Task: estimate the HSE result for MnPb<sub>2</sub>O<sub>4</sub> (P-42<sub>1</sub>c).
Answer: spin magnetic moment of Mn 2.59 Bohr magnetons

Task: estimate the rev-vdW-DF2 result for GdNi (Cmcm).
Answer: E<sub>form</sub> -0.45 eV per atom
In experiments on it, the formation enthalpy is -60 kJ/mol (by direct synthesis calorimetry).

Task: estimate the r2SCAN+rVV10 result for ZnErCsSe<sub>3</sub> (Cmcm).
Answer: average volume per atom 29.1 Å3/atom
As measured, it has a volume of 29.45 Å³/atom (153 K, diffraction).

Q: What does HSE give for CuLa<sub>3</sub>GeSe<sub>7</sub> (P6<sub>3</sub>)?
A: The computed minimum vertical gap between the valence and conduction bands is 2.29 eV.
Experimentally, CuLa3GeSe7 (P63) has a band gap of 2.0 eV (hexagonal, approximate value).

Q: What does r2SCAN+D4 give for CoTiO3 (R-3) (remark: the highest of several in any direction; with HSE06's ε∞)?
A: The long-wavelength LO phonon frequency ω<sub>LO</sub> is 781 1/cm.

Q: What does RPBE give for FeGe2 (I4/mcm)?
A: The E<sub>form</sub> is -0.02 eV per atom.

Q: What does HSEsol give for cubic CsPbCl3 (Pm-3m)?
A: The computed minimum vertical gap between the valence and conduction bands is 2.52 eV.

Q: What does r2SCANh give for AlPrO<sub>3</sub> (R-3c) (remark: of the electrons alone, at long wavelengths)?
A: The optical refractive index is 2.03 and the optical birefringence is 0.0203.

Q: What does HSE06+D3 give for RuO2 (P42/mnm)?
A: The highest zone-centre mode frequency (LO/TO splitting included) is 810 1/cm.

Q: What does r2SCANh give for 1T-TiSe<sub>2</sub>?
A: The computed minimum vertical gap between the valence and conduction bands is 0.59 eV.
Measurements on TiSe2 (P-3c1) find a band gap of 0.09 eV (film, 3 layers, 10 K, ARPES).

Q: What does revPBE+D3 give for FePS<sub>3</sub> (C2/m) (remark: D3 may have made this false)?
A: The spin magnetic moment of Fe is 3.29 Bohr magnetons.
In experiments on it, the ordered moment is 4.52 μB (monoclinic layered, single crystal, for Fe, 2 K, single-crystal neutron diffraction).

Q: What does LAK give for barringerite (Fe<sub>2</sub>P)?
A: The E<sub>form</sub> is -0.12 eV per atom.
In experiments on it, the formation enthalpy is -39 kcal/mol (298 K).

Q: What does DFT-LDA give for LaTe<sub>3</sub> (Cmcm)?
A: The average volume per atom is 30.5 Å3/atom.

Task: estimate the HSE result for Fe<sub>2</sub>BP<sub>3</sub>O<sub>12</sub> (P6<sub>3</sub>/m) (DFT+U geometry obtained with the r2SCAN functional).
Answer: computed band gap E<sub>g</sub> 4.11 eV

Q: What does SCAN give for Th<sub>3</sub>N<sub>4</sub> (R-3m)?
A: The average volume per atom is 16.9 Å3/atom.
Experimentally, Th3N4 (R-3m) has a volume of 16.94 Å³/atom (diffraction).

Q: What does HISS give for Cs<sub>5</sub>P<sub>5</sub>Se<sub>12</sub> (P-4) (geometry from r2SCAN plus rVV10 nonlocal correlation)?
A: The computed minimum vertical gap between the valence and conduction bands is 2.73 eV.
As measured, it has an optical gap of 2.17 eV (approximate, absorption edge).

Q: What does AM05 give for C14 Laves phase Fe<sub>2</sub>Nb (P6<sub>3</sub>/mmc)?
A: The E<sub>form</sub> is -0.18 eV per atom.
When it is measured, the formation enthalpy is -61.4 kJ/mol (C14).

Task: estimate the rVV10 result for antifluorite K<sub>2</sub>S.
Answer: average volume per atom 33.5 Å3/atom
In experiments on K2S (Fm-3m), the volume is 33.65 Å³/atom (diffraction).

Task: estimate the RPA result for L12 Rh<sub>3</sub>Ta (at the r2SCAN geometry).
Answer: E<sub>form</sub> -0.62 eV per atom

Task: estimate the HSEsol result for AlB2-type ZrB2 (P6/mmm).
Answer: c<sub>33</sub> 484 GPa, c<sub>44</sub> 283 GPa and c<sub>66</sub> 284 GPa
Measurements on it find a C33 of 436 GPa (hexagonal), a C44 of 247.5 GPa (single crystal, 300 K) and a C66 of 255.4 GPa (single crystal, 300 K, rectangular parallelepiped resonance).

Task: estimate the r2SCAN0 result for In<sub>2</sub>SrAs<sub>2</sub> (P6<sub>3</sub>/mmc).
Answer: c<sub>33</sub> 103 GPa, c<sub>44</sub> 34.1 GPa and c<sub>66</sub> 37.9 GPa

Q: What does BEEF-vdW give for K<sub>2</sub>SiO<sub>3</sub> (P2<sub>1</sub>/c)?
A: The average volume per atom is 17.7 Å3/atom.
Experiment gives K2SiO3 (P21/c) a volume of 16.80 Å³/atom (diffraction).

Q: What does vdW-DF2 give for Al<sub>20</sub>Ti<sub>2</sub>La (Fd-3m)?
A: The longitudinal wave velocity v<sub>l</sub> is 6.68 km s⁻¹, the transverse speed of sound is 4.09 km s⁻¹ and the Debye temperature θ<sub>D</sub> is 512 K.

Task: estimate the GGA-PBEsol result for Pb<sub>2</sub>KCl<sub>5</sub> (P2<sub>1</sub>/c) (remark: it relaxed far from the starting structure).
Answer: c<sub>33</sub> 37.8 GPa, c<sub>44</sub> 12.3 GPa and c<sub>66</sub> 14.6 GPa

Task: estimate the optB86b-vdW result for ZrRb<sub>2</sub>F<sub>6</sub> (P-3m1).
Answer: unit-cell edge length a 6.121 Å and length of lattice vector c 4.775 Å
As measured, ZrRb2F6 (P-3m1) has a = 6.16, c = 4.82 Å (X-ray diffraction).

Q: What does r²SCAN give for FeB-type HfSi (Pnma)?
A: The cohesive energy (E<sub>c</sub>) is 6.41 eV per atom.

Task: estimate the r²SCAN result for Cu<sub>3</sub>KS<sub>2</sub> (C2/m).
Answer: E<sub>form</sub> -0.57 eV per atom

Task: estimate the revPBE result for WNa<sub>2</sub>O<sub>4</sub> (Fd-3m).
Answer: computed band gap E<sub>g</sub> 4.98 eV

Task: estimate the B3LYP result for VOCl (Pmmn) (remark: it relaxed far from the starting structure).
Answer: unit-cell edge length a 3.351 Å, lattice parameter b 3.779 Å and length of lattice vector c 12.477 Å
Measurements on it find a = 3.78, b = 3.3, c = 7.91 Å (orthorhombic layered oxyhalide (FeOCl type), on the paper's own axes).

Task: estimate the optB86b-vdW result for D023 Al<sub>3</sub>Zr (I4/mmm).
Answer: unit-cell edge length a 4.004 Å and length of lattice vector c 17.274 Å
In experiments on Al3Zr (I4/mmm), a = 4.01, c = 17.29 Å (Al3Zr type (D0_23)).

Q: What does r2SCAN0 give for CsInCl3 (I4/m)?
A: The average volume per atom is 32.3 Å3/atom.

Task: estimate the r2SCANh result for hcp Os.
Answer: bulk modulus B<sub>0</sub> 450 GPa
In the lab, it shows a bulk modulus of 405 GPa (300 K, resonant ultrasound spectroscopy and pulse-echo).